Simulation summary

rev-vdW-DF2 run on β-SnS [Cmcm, No. 63] finished: average volume per atom = 24.1 Å^3/atom [experiment: SnS (Pnma): volume = 24.31 Å³/atom (diffraction)]
PET-MAD-S 1.6 (machine-learned potential) run on Al3AsSb2 [Imm2] finished: bulk elastic modulus = 55 GPa
MACE-MPA-0 (machine-learned potential) run on Mg3Zn4O7 [R3m], R3m order with 29% unlike pairs finished: bulk elastic modulus = 124 GPa
DFT-LDA run on B2 MgSc [Pm-3m, No. 221] finished: density of states within about 0.2 eV of the Fermi energy = 1.268 states/eV per atom, ⟨v_F⟩ = 2.889 10⁵ m/s
MACE-MPA-0 (machine-learned potential) run on NbRuCN [P3m1, No. 156] finished: enthalpy of formation = -0.13 eV/atom
DFT (PBEsol) run on Ga3P2As [Cc, No. 9] finished: average volume per atom = 20.9 Å^3/atom
DFT-LDA run on InGaAlSb3 [P3m1, No. 156] finished: enthalpy of formation = -0.13 eV/atom
DFT (PBEsol) run on zincblende MgTe finished: direction-averaged hole mass m_h (harmonic mean) = 0.405 mₑ